Calculated properties

At the HSE06 hybrid DFT level, F on O's site next to interstitial H in bixbyite In2O3 (Ia-3) shows an association energy (positive if bound) for Fermi level at the host's own trapped hole's level of -0.31 eV, an association energy (positive if bound) for Fermi energy at mid-gap of -0.31 eV, an association energy (positive if bound) for Fermi energy at the conduction band edge of -0.31 eV and an association energy (positive if bound) for neutral pair from neutral constituents of -0.31 eV.
According to r2SCAN with HSE06 band edges, Se-site N (N_Se) in ullmannite-type IrSbSe has a number of unpaired spins in charge state +3 of 0.00, a number of unpaired spins in charge state +1 of 0.00, a number of unpaired spins in charge state 0 of 1 and a number of unpaired spins in charge state -1 of 0.00.
At the HSE06 hybrid DFT level, Sr on Hf's site next to Y on Hf's site in HfO2 (Pca21) (remark: the host may rearrange around Sr_Hf–Y_Hf(+1)) shows a (1+/0) charge transition level above the VBM of 0.64 eV and a (1+/0) charge transition level below the CBM of 5.44 eV.
At the r2SCAN with HSE06 band edges level, I on the O site (I_O) in Ra2B5O9I (Pnn2) (site 4c at 0.06 0.28 0.42, in the growth that favours it most) shows a ΔE_f(q = +1) with the Fermi energy at the VBM of 0.01 eV, a ΔE_f(q = 0) with the Fermi energy at the VBM of 3.96 eV and a ΔE_f(q = -1) with the Fermi energy at the VBM of 8.57 eV.
According to r2SCAN meta-GGA, AlCdCuS3 (Cm) has an E_above_hull of 28 meV/atom, a cohesive energy of 3.79 eV atom⁻¹ and a theoretical density of 4.05 g/cm3.
According to r2SCAN with HSE06 band edges, O-site N (N_O) in Ba3Nb2O18P4 (P-1) (site 2i at 0.05 0.19 0.22) has a zero-phonon energy for electron capture at a centre of charge 0 of 2.86 eV, a relaxation energy for electron capture in charge state 0 of 1.41 eV, an avg. phonon energy (e⁻ capture at q = 0) of 74 meV, a lower bound on the HR factor for electron capture at charge 0 of 19.0, a classical nonradiative multiphonon (NMP) barrier for electron capture in charge state 0 of 0.37 eV and a peak photon energy emitted if electron capture by the 0 charge state is radiative of 1.45 eV.
According to r2SCAN meta-GGA, the (110) surface plane of NaCl-type InSe (terminated by half a layer of InSe, with InSe beneath) has a work function of 4.3 eV. In the lab, InSe (R3m) shows a work function of 4.5 eV ((001) face, XPS secondary-electron cutoff).
According to r2SCAN meta-GGA, the (100) surface plane of CoZr4P (P4/mcc) (Zr-terminated, with Zr and Co beneath) has a work function of 3.5 eV.
According to r2SCAN with HSE06 band edges, Ag-site Sr (Sr_Ag) in Ag10Si3S11 (P-1) (site 2i at 0.39 0.97 0.3, in the growth that favours it most) (remark: further charges may be stable) has a ΔE_f(q = +1) with the Fermi energy at the VBM of 0.09 eV and a ΔE_f(q = 0) with the Fermi energy at the VBM of 2.08 eV.
According to r2SCAN with HSE06 band edges, C-site Al (Al_C) in B2CS (I-42d) (in the growth that favours it most) has a ΔH_f (E_F = E_VBM + E_g/2) of 7.73 eV.
At the r2SCAN+rVV10 with HSE06 band edges level, a Mg monovacancy (V_Mg) in pyrite-type MgTe2 (in the growth that favours it most) (remark: further charges may be stable) shows a ΔH_f (E_F = E_VBM + E_g/2) of 0.81 eV.
According to HSE06 hybrid DFT, a random alloy of Hf(S1−xSex)2 (x = 0.6295) (P-3m1) has a calculated band gap including spin-orbit coupling of 1.26 eV, a calculated minimum direct band gap over the sampled k-points of 2.40 eV, a calculated E_g bowing factor of 0.12 eV and an optical bowing coefficient including spin–orbit interaction of 0.19 eV.